First-principles data

PET-OMat-S (machine-learned potential) predicts that Ge<sub>7</sub>MnSeTe<sub>7</sub> (space group Cm) has a bulk modulus of 31 GPa. MACE-MPA-0 (machine-learned potential) predicts that Fe<sub>6</sub>In<sub>2</sub>N (space group Fm-3m) has a bulk modulus of 161 GPa. SevenNet-0 (machine-learned potential) gives B<sub>2</sub>CaO<sub>6</sub>Y (space group R-3) a bulk modulus of 84 GPa. DFT-PBEsol predicts that SrPtP6 (space group C2/m) has a bulk modulus of 50 GPa. DFT-PBEsol predicts that Ag<sub>4</sub>Hg (space group Immm) has a bulk modulus of 110 GPa. DFT-HSE06 gives CaGa<sub>4</sub>La (space group F-43m) a bulk modulus of 60 GPa. DFT-HSE06 gives CoSbSr (space group P6<sub>3</sub>/mmc) (at the lattice parameters of SrPdSb) (remark: doubtful) a bulk modulus of 47 GPa. PET-MAD-S 1.6 (machine-learned potential) predicts that AlWZr<sub>2</sub> (space group P4/mmm) has a bulk modulus of 111 GPa. DFT-PBEsol predicts that Rb2SnBr2I2 (space group I4/mmm) (on the lattice of Rb2GeBr2I2) has a bulk modulus of 25 GPa. DFT-PBEsol predicts that Ba<sub>2</sub>O<sub>6</sub>TaTi (space group P4/mmm) has a bulk modulus of 183 GPa. MACE-MPA-0 (machine-learned potential) predicts that GeO<sub>4</sub>Si (space group I-4) has a bulk modulus of 27 GPa. PET-OMat-S (machine-learned potential) predicts that AlIrSc (space group P-62m) (remark: doubtful: it relaxed to a cell whose proportions differ from the given one's by over 8%) has a bulk modulus of 134 GPa. EAM (force field) predicts that WTa3Co7Cu (space group P3m1) has a bulk modulus of 195 GPa. SevenNet-l3i5 (machine-learned potential) predicts that BrHOSr (space group C2/m) has a bulk modulus of 26 GPa. SevenNet-l3i5 (machine-learned potential) predicts that In<sub>5</sub>NPSb<sub>3</sub> (space group Cm) has a bulk modulus of 41 GPa. MACE-MPA-0 (machine-learned potential) gives Be3Cd3SeTe5 (space group P3m1) a bulk modulus of 49 GPa. DFT-PBEsol gives BiHfSc (space group P4/nmm) a bulk modulus of 85 GPa. DFT-PBEsol gives AgAuMo<sub>16</sub> (space group C2/m) a bulk modulus of 253 GPa. PET-OMat-S (machine-learned potential) gives YbVO4 (space group I41/amd) a bulk modulus of 136 GPa. As measured, it has a bulk modulus of 141 GPa (powder, high-pressure X-ray diffraction in methanol-ethanol). DFT-HSE06 predicts that AlIn<sub>3</sub>N<sub>5</sub>Y (space group Imm2) (at the lattice parameters of ScIn<sub>3</sub>AlN<sub>5</sub>) has a bulk modulus of 179 GPa. PET-OMAD-S (machine-learned potential) predicts that IIn<sub>2</sub>LiTe<sub>3</sub> (space group Cm) has a bulk modulus of 16 GPa. DFT (LDA) predicts that antifluorite potassium oxide has a bulk modulus of 38 GPa. MACE-MPA-0 (machine-learned potential) gives AgAlTe<sub>4</sub>Zr (space group I-4) a bulk modulus of 12 GPa. MACE-MPA-0 (machine-learned potential) gives SnSi5 (space group C222) a bulk modulus of 79 GPa. DFT-r2SCAN gives CoHf<sub>2</sub> (space group I4/mcm) (at the lattice parameters of Ta<sub>2</sub>Co) a bulk modulus of 222 GPa. PET-MAD-S 1.6 (machine-learned potential) predicts that MgZn3C4N8 (space group R-3m) has a bulk modulus of 114 GPa. HISS+SOC predicts that O<sub>8</sub>Se<sub>2</sub>SrTl<sub>2</sub> (space group R-3m) has a bulk modulus of 23 GPa. DFT-HSE06 gives Re<sub>5</sub>Ta<sub>4</sub>Ti (space group P4/mmm) a bulk modulus of 292 GPa. DFT-PBEsol gives MoPtAl (space group Cmmm) a bulk modulus of 212 GPa. SevenNet-0 (machine-learned potential) gives GdO<sub>12</sub>Ti<sub>4</sub>Y<sub>3</sub> (space group Pm) (remark: not the ground state) a bulk modulus of 166 GPa. DFT-PBEsol gives zinc-blende beryllium selenide (space group F-43m) a bulk modulus of 80 GPa. Experiment gives it a bulk modulus of 92.2 GPa. SevenNet-0 (machine-learned potential) predicts that Au<sub>3</sub>Ni<sub>2</sub>Sr (space group P6/mmm) has a bulk modulus of 127 GPa.